Computed values

DFT (PBEsol) run on (11-20)-oriented trigonal InGaNAs surface (space group P3m1, trigonal), t_film = 7.4 Å finished: electron affinity χ = 4.35 eV
DFT (PBE) run on PdAu (space group P-6m2), (11-20) surface, 8.4 Å film (remark: doubtful: it includes the strain energy of another functional's geometry) finished: specific surface energy = 1.25 J/m2
PBE+D3(BJ) run on tetragonal ordered AlSb0.5P0.5 (space group P-4m2, tetragonal) finished: hole eff. mass (directional harmonic avg.) = 0.242 m0, maximum phonon frequency at Γ (simulation cell) = 390.7 cm-1, formation energy referenced to the F-43m phases of AlSb and AlP = 76.22 meV per atom
r2SCAN meta-GGA run on rhombohedral Ba2PCl (space group R-3m, rhombohedral) finished: length of lattice vector a = 4.660 Å, c-axis length = 22.64 Å, volumetric mass density = 3.989 g/cm³, average nearest-neighbor distance = 3.234 Å, minimum nearest-neighbour distance = 3.177 Å [lab value: a = 4.631, c = 22.71 Å (diffraction), density = 4.01 g/cm³ (anti-α-NaFeO2 type)]